When scheelite-type CaMoO₄ in I4₁/a (uniaxially strained by +2% along [001]) is calculated with PBEsol, the static dielectric constant ε_0 is 12. In the lab, unstrained CaMoO4 (scheelite, tetragonal, I41/a) shows a static permittivity of 10.79 (ceramic, microwave dielectric measurement).

We ran MACE-MPA-0 (machine-learned potential) on Bi₂Ge₂O₇ in C2/m and found that its volume per atom is 15 Å^3/atom.

When the scandium aluminum nitride Sc₂AlN₃ in Immm (uniaxially strained by -1.5% along [001]) is calculated with PBEsol, the lowest optical-branch frequency at the BZ center (negative for an imaginary mode) is 83.78 1/cm.

We ran rMS-RPBEl on GeSi₂ in Imma (at 2 gigapascals) and found that its computed minimum vertical band gap is 1.185 eV.

When the W-Pt compound WPt₅ in P6̄2m (at 6 gigapascals) is calculated with WC, the volume per atom is 15 Å^3/atom.

When the lanthanum zinc iodide La₂Zn₂I in P6̄m2 is calculated with PBEsol, the volume per atom is 27 Å^3/atom.

We ran MS2 on the cesium gold selenide CsAuSe in Cmcm and found that its electron band mass is 0.39 m_e.

When the Ba-Mg-Ag compound BaMg₂Ag₄ in I4/mmm is calculated with HSE12s (remark: doubtful), the N(E) within ~0.2 eV of E_F is 0.293 states/eV per atom.

When ordered VS₀.₅SeTe₀.₅ in P3m1 is calculated with HSE06+D3(BJ), the computed band gap E_g is 0.0 eV.

When the titanium vanadium germanide Ti₂VGe₆ in C222 is calculated with PBEsol, the room-temperature resistivity is 21 micro-ohm cm.

We ran PBEsol on ordered Cd₀.₂₅Hg₀.₅Zn₀.₂₅Te in Pmm2 and found that its volume per atom is 33 Å^3/atom.

When SrGa6 in P4/mmm is calculated with BLYP (remark: doubtful: it includes the strain energy of another functional's geometry), the formation energy per atom is -0.2 eV per atom.

When the potassium zinc zirconium sulfide K₂ZnZrS₄ in P2/m is calculated with HSE06, the lowest optical-branch frequency at the BZ center (negative for an imaginary mode) is -34.80 1/cm.

We ran HSE12s on BeZn₄SSe₄ in R3m and found that its volume per atom is 21 Å^3/atom.

When the hafnium selenide HfSe₂ in P6₃mc is calculated with HSE12, the computed band gap E_g is 1.5 eV. As measured, HfSe2 (P-3m1) has a band gap of 1.1 eV.

We ran HSE06 on the lanthanum lutetium oxide LaLuO₃ in P6̄m2 and found that its computed band gap E_g is 3.2 eV. Measurements on LaLuO3 (Pnma) find an optical gap of 5.6 eV (at an unstated temperature, on a single crystal).